Simulation summary

Calculations on ordered Hg₀.₅Zn₀.₅Se₀.₅Te₀.₅ [R3m] with SevenNet-0 (machine-learned potential) yield a volume of 30 Å³ per atom.
Calculations on Ti₃Mo₃C₂N₄ [P3̄m1] with r2SCAN+D3(BJ)-ATM yield a formation energy of -0.7 eV per atom.
With optB88-vdW, we obtain for NaFeSn₂O₆ [C2/c] (remark: not the ground state) an electron effective mass of 1.93 electron masses.
With DFT-PBE, we obtain for ordered NaCl₀.₆I₀.₄ [C2/m] (biaxially strained by +1% in the (001) plane) a calculated band gap of 3.5 eV.
With DFT-PBE, we obtain for SrGeMoO6 [P312] (-1.5% biaxial strain in the (11-20) plane) a strain normal to the (11-20) plane of 1.322 %.
As measured, Gd2CuO4 (I4/mmm) has a volume of 12.85 Å³/atom (diffraction). Calculations on Gd₂CuO₄ [I4/mmm] with DFT-r2SCAN yield a volume of 13 Å³ per atom.
With rev-vdW-DF2, we obtain for Hf2AlC MAX phase [P63/mmc] a formation energy of -0.8 eV per atom.
With PET-OMat-S (machine-learned potential), we obtain for Y₃Al₅N₈ [Cm] (remark: without LO-TO splitting) a highest zone-center phonon of 810 cm⁻¹.